According to DFT (r2SCAN), VFeCoNi [Pmmm] has an average V Bader charge of 1.04 e, an average Fe Bader charge of -0.02 e, an average Co Bader charge of -0.41 e and an average Ni Bader charge of -0.61 e.
At the DFT (r2SCAN) level, rhombohedral Au2GeBi [R-3m, rhombohedral] shows a real part ε1 of the complex permittivity for 633 nm light of -23 and an ε2 at 633 nm of 23.
According to r²SCAN+rVV10, rhombohedral LuOBr [R-3m, rhombohedral] has an EFG Vzz (Lu) of 0.73 ×10²¹ V/m², a Lu-site field-gradient asymmetry parameter of 0.00, a Lu NQCC (absolute value) of 61.4 MHz, a highest Lu NQR frequency of 13.2 MHz, an EFG Vzz (O) of -1.98 ×10²¹ V/m² and an O-site field-gradient asymmetry parameter of 0.00.
According to DFT (r2SCAN), orthorhombic CuPd2Se2 [Ibam, orthorhombic] has a 3d orbital population per Cu atom (occupied states) of 9.7, a copper 3d band centre (filled states only, Fermi level at zero) of -3.27 eV, a 4d orbital population per Pd atom (occupied states) of 9.2, a palladium 4d band centre (filled states only, Fermi level at zero) of -2.97 eV, a 4p orbital population per Se atom (occupied states) of 4.4 and a selenium 4p band centre (filled states only, Fermi level at zero) of -4.58 eV.
According to r²SCAN+rVV10, rhombohedral K3Na3CdBr8 [R-3m, rhombohedral] has an enthalpy of formation of -1.71 eV per atom.
At the r²SCAN+SOC level, Al2O3 [Cmc21] shows a valence-band spin splitting Δv of 14 meV, a spin-splitting parameter α of the valence band of 0.10 eV Å and a CB spin splitting of 0.00 meV.
At the DFT (r2SCAN) level, Ba3MgGe2O8 [P-3m1] shows a bulk modulus of 94 GPa.
At the r²SCAN+U shifted to the HSE06 gap level, trigonal K2Fe(PO4)2 [P-3, trigonal] shows a refractive index perpendicular to the c axis at 589 nm of 1.70 and a refractive index at 589 nm for light polarized along c of 2.41.
According to r²SCAN+U, monoclinic RbFeScF6 [C2, monoclinic] has a Weiss temperature θW of 0.24 K.
At the DFT (r2SCAN) level, Ca2Cu3O5 [Cmmm] shows a modulus of elasticity in shear of 56.0 GPa, a Young's modulus (Y) of 147 GPa, a Poisson's coefficient ν of 0.31, a ρ of 4.96 g/cm³, a bulk modulus of 112 GPa and an AU of 5.5.
According to r²SCAN+rVV10, monoclinic CrGeTe6 [C2/m, monoclinic] has an enthalpy of formation of -0.06 eV per atom.
At the DFT (r2SCAN) level, cubic VMnSb [F-43m, cubic] shows a real part ε1 of the complex permittivity for 633 nm light of 7.1 and an ε2 at 633 nm of 15.
At the DFT (r2SCAN) level, rhombohedral NaTiSe2 [R-3m, rhombohedral] shows a density of states at the Fermi level of 0.29 per eV per atom.
At the DFT (r2SCAN) level, grossite (CaAl4O7) shows a linear pressure coefficient of Eg of 43.1 meV/GPa, a theoretical band gap volume deformation potential of -5.34 eV, a theoretical hydrostatic deformation potential of the lowest direct gap (dE/d ln V) of -5.00 eV and a bulk modulus of 124 GPa. Experiment gives it a bulk modulus of 123 GPa (single crystal, high-pressure synchrotron single-crystal X-ray diffraction).
At the DFT (r2SCAN) level, tetragonal RuRh2Au [P4/mmm, tetragonal] shows a modulus of elasticity in shear of 110 GPa, a Young's modulus (Y) of 286 GPa, a Poisson's coefficient ν of 0.30, a ρ of 14.3 g/cm³, a bulk modulus of 242 GPa and an AU of 0.24.
According to DFT (r2SCAN), hexagonal Sc3PdPt2In3 [P-62m, hexagonal] has a Pd NQCC (absolute value) of 80.3 MHz, a highest Pd NQR frequency of 24.1 MHz, an EFG Vzz (In) of 8.40 ×10²¹ V/m², an In-site field-gradient asymmetry parameter of 0.52, an In NQCC (absolute value) of 157 MHz and a highest In NQR frequency of 25.6 MHz.